ordered NaCd$_{0.5}$Zn$_{1.5}$Al$_{0.5}$Ga$_{0.5}$S$_{4}$ (No. 1) | MACE-MPA-0 (machine-learned potential) | volume per atom: 22.7 Å³/atom
NiRh$_{2}$Zn$_{3}$ (No. 123) | r²SCAN+SOC | volume per atom: 12.7 Å³/atom
rock-salt PbSe (Fm-3m), +1.2% biaxial strain in the (110) plane | DFT-PBEsol | volume per atom: 28.8 Å³/atom [experimental value: unstrained PbSe (Fm-3m): volume = 28.45 Å³/atom (120 K, diffraction)]
TiNbAu (P4/nmm) | DFT-PBEsol | volume per atom: 16.8 Å³/atom
ZrSiCSn (P3m1) | DFT-r2SCAN | volume per atom: 19.2 Å³/atom
silver perrhenate (AgReO$_{4}$) (No. 88) | LAK | volume per atom: 14.4 Å³/atom [experimental value: volume = 14.18 Å³/atom (297 K, diffraction)]
Sc$_{2}$Pd$_{3}$In$_{2}$ (No. 166) | r²SCAN+SOC | volume per atom: 19.2 Å³/atom
HfMoInN (P-3m1) | mBEEF | volume per atom: 15.5 Å³/atom